Computed values

crystal	space group	case	experiment	theory	remark	result
CsBeBr3	Cmc21, #36	-	-	DFT-PBEsol	-	ε_s 5.9
ordered Zn0.5Mg0.5	R-3m, #166	-	-	DFT (r2SCAN)	-	density of electronic states g(E) within roughly 0.2 eV on either side of the Fermi level 0.397 states/eV per atom; orientationally averaged unscreened plasma frequency 8.858 eV; basal-plane Drude plasma energy ħω_p 9.190 eV; c-axis Drude plasma frequency 8.152 eV; orientation-averaged ρλ product 8.118 10⁻¹⁶ Ω m²; resistivity–mean free path product in the basal plane 7.683 10⁻¹⁶ Ω m²
aluminum arsenate (AlAsO4)	F-43m, #216	-	AlAsO4 (P3121): volume = 13.68 Å³/atom (diffraction)	DFT (r2SCAN)	doubtful: two programs disagree under PBEsol	volume 20.0 Å^3/atom
Al2CS	I-42d, #122	-	-	DFT-PBEsol	-	c33 169.4 GPa; c44 94.00 GPa; Poisson's ratio (Hill) 0.260; longitudinal sound velocity v_l (polycrystalline) 8.760 km s⁻¹; v_t (polycrystal) 4.986 km s⁻¹; Debye temperature Θ_D from the average sound velocity 666.4 K
PbCdSe2	R3m, #160	fixed HgCdSe2 cell	-	SCAN	-	calculated bandgap 0.85 eV
TaIrRhZn	I-4m2, #119	-	-	r2SCAN+rVV10	-	density of electronic states g(E) within roughly 0.2 eV on either side of the Fermi level 0.269 states/eV per atom; avg. Fermi velocity v_F 7.514 10⁵ m/s
Ca2O2Cl3	C2/m	-1% uniaxial strain along [100]	-	DFT-PBEsol	-	density of electronic states g(E) within roughly 0.2 eV on either side of the Fermi level 0.615 states/eV per atom; strain energy 0.164 meV per atom; applied uniaxial stress (σ > 0 for tension) -0.195 GPa
Sc2AsO2	I4/mmm	-	-	DFT-PBEsol	-	density of electronic states g(E) within roughly 0.2 eV on either side of the Fermi level 0.130 states/eV per atom
bismuth antimonate (BiSbO4)	I41/a, #88	-	-	DFT (r2SCAN)	-	average electron effective mass 0.72 mₑ
Cu2AgAu	P2/m, #10	-	-	hybrid DFT (HSE06)	-	E_f 0.02 eV atom⁻¹
ordered Sn0.25Ge0.75	R3m, #160	+1.5% (0001) biaxial strain, out-of-plane dimension fixed	-	hybrid DFT (HSE06)	-	density of electronic states g(E) within roughly 0.2 eV on either side of the Fermi level 0.026 states/eV per atom
YNiGa2	R-3m	-	-	PET-OMat-S (machine-learned potential)	-	compression modulus 89 GPa
TiAgF6	P-1, #2	+0.5% (001) biaxial strain	-	hybrid DFT (HSE06)	-	calculated bandgap 2.58 eV
Nb3Mo2Ru	P4/mmm, #123	-	-	DFT-PBEsol	-	electrical resistivity at 300 K 14.8 micro-ohm cm
HfTaAsP	P63mc	-	-	PET-OMat-S (machine-learned potential)	-	volume 18.0 Å^3/atom
SnPt2S2Se4	C2/m, #12	-	-	r2SCAN+SOC	doubtful: it includes the strain energy of another functional's geometry	E_f -0.48 eV atom⁻¹
MgY3N	Pm-3m, #221	-	-	DFT (r2SCAN)	doubtful: the average over energy may be far from the value at the Fermi level itself, and can even change the other way	density of electronic states g(E) within roughly 0.2 eV on either side of the Fermi level 1.014 states/eV per atom
Cu2VS4	P-42m	+2.4% biaxial strain in the (001) plane	-	r2SCAN+D3(BJ)	without LO-TO splitting	ω_max(Γ) 462 cm^-1
YPt4Ag	F-43m, #216	-	-	DFT-PBEsol	-	compression modulus 193 GPa
hcp magnesium	-	-	-	r2SCAN+D3(BJ)	-	density of electronic states g(E) within roughly 0.2 eV on either side of the Fermi level 0.350 states/eV per atom; avg. Fermi velocity v_F 9.304 10⁵ m/s; orientationally averaged unscreened plasma frequency 7.320 eV; basal-plane Drude plasma energy ħω_p 7.181 eV; c-axis Drude plasma frequency 7.590 eV; orientation-averaged ρλ product 10.49 10⁻¹⁶ Ω m²
Zr2V3Ir	R-3m, #166	-	-	DFT (r2SCAN)	-	E_f -0.48 eV atom⁻¹
ZnHfN2	I-42d	-	-	WC	-	calculated bandgap 2.15 eV
Na2InGaSe4	I-42m, #121	-	-	DFT-PBEsol	-	volume 28.4 Å^3/atom
BiPS2I2	Pm, #6	fixed BiPSe2I2 cell	-	r2SCAN+D3(BJ)	-	average nearest-neighbour interatomic distance 2.602 Å; average distance from the S site to its first coordination shell 2.417 Å